First-principles data

intermetallic V3In [Pm-3n] | r2SCAN | theoretical density 7.367 g/cc | average nearest-neighbor distance 2.544 Å | a 4.941 Å | mean bond length between the In site and its 12 nearest neighbours 2.762 Å
GdNi2 [Fd-3m] | PBEsol | theoretical density 10.30 g/cc | average nearest-neighbor distance 2.646 Å | a 7.076 Å | mean bond length between the Ni site and its 6 nearest neighbours 2.502 Å [lab value: a = 7.2 Å (C15 Laves (MgCu2 type))]
Hg3Zn3Se4Te2 [Cm], under 0.5 GPa pressure | PET-OMat-S+D3(BJ) (machine-learned potential) (remark: without LO-TO splitting) | highest optical phonon frequency at Γ 211 cm⁻¹
intermetallic Fe3Ga [Immm], ε_[010] = -1%, uniaxial | TM | net spin moment 1.77 μB per atom
Al3PAs2 [I-4m2], +0.8% isotropic strain within the (110) plane | PBEsol (remark: without LO-TO splitting) | highest optical phonon frequency at Γ 421 cm⁻¹
intermetallic MgTaNi2 [Fm-3m] | LDA | calculated electronic band gap 0.00 eV
barium copper boride (BaCu3B2) [P6/mmm] | PBEsol | volume per atom 13.0 A^3/atom
CdSe [Fm-3m], -2% biaxial strain in the (001) plane | r2SCAN | volume per atom 22.5 A^3/atom [lab value: unstrained CdSe (P63mc): volume = 28.05 Å³/atom (diffraction)]
intermetallic MgY4Zn2Al [R-3m] | r2SCAN | electrical resistivity at 300 K 48.2 uOhm cm
titanium gallium nitride (Ti3GaN4) [Pm-3m] | PET-OMAD-S (machine-learned potential) | polycrystalline shear modulus in the Voigt-Reuss-Hill approximation 181.9 GPa | Young's modulus E in the Hill approximation 457.2 GPa | highest Gamma-point phonon wavenumber of the calculated cell 601.8 cm⁻¹ | excess enthalpy over a mechanical mixture of Fm-3m GaN and Fm-3m TiN 92.67 meV/atom | Poisson's ratio (Hill) 0.256 | aggregate compressional wave velocity V_P 9.644 km s⁻¹
Hg3ZnSeTe3 [R3m] | PBEsol | ΔE_f -0.21 eV atom⁻¹
Sb8Te5S7 [Pm] | LDA (remark: doubtful: it includes the strain energy of another functional's geometry) | excess enthalpy over a mechanical mixture of Pnma Sb2S3 and Pnma Sb2Te3 45.01 meV/atom